[DFT (r2SCAN)] Sm5Pt2Te2 (samarium platinum telluride) (Cmce) (remark: 4f moments left out): net magnetic moment = 0.00 μB per atom
[DFT (r2SCAN)] AgHg2InTe4 (silver mercury indium telluride) (I-42m): net magnetic moment = 0.00 μB per atom
[DFT (r2SCAN)] Er-Fe-Al compound ErFe2Al (Pmma) (remark: 4f moments left out; the magnetic order is undecided): net magnetic moment = 1.05 μB per atom
[DFT (r2SCAN)] Hf2SiN (P63/mmc): net magnetic moment = 0.00 μB per atom
[r2SCAN+rVV10] spinel CdCr2Se4 (Fd-3m): net magnetic moment = 0.86 μB per atom [lab value: saturation moment per atom 0.8443 μB (single crystal, 4.5 K, dc saturation magnetization at 60 kOe)]
[DFT (r2SCAN)] Ba3Tm4O9 (barium thulium oxide) (R3) (remark: 4f moments left out): net magnetic moment = 0.00 μB per atom
[DFT (r2SCAN)] η-Ti3Cu3O: net magnetic moment = 0.20 μB per atom
[r2SCAN+rVV10] Li2B2S5 (C2/c): net magnetic moment = 0.00 μB per atom
[DFT (r2SCAN)] Li2PdGe (lithium palladium germanide) (F-43m): net magnetic moment = 0.00 μB per atom
[hybrid DFT (HSE06)] C4N6 (Cmce): net magnetic moment = 0.00 μB per atom
[r2SCANh] Sr5Nb2O10 (strontium niobium oxide) (Cmc21): net magnetic moment = 0.00 μB per atom
[r2SCAN+rVV10] PbGeTe2 (Pm): net magnetic moment = 0.00 μB per atom
[hybrid DFT (HSE06)] Ti3WN4 (titanium tungsten nitride) (Pm-3m): net magnetic moment = 0.00 μB per atom
[DFT (r2SCAN)] Y8Ge5As (I-4): net magnetic moment = 0.00 μB per atom
[r2SCAN+rVV10] AsTeSe (C2/m): net magnetic moment = 0.00 μB per atom
[DFT (r2SCAN)] Sc-Mg-In compound Sc3MgIn (Cmcm) (remark: the magnetic order is undecided): net magnetic moment = 0.16 μB per atom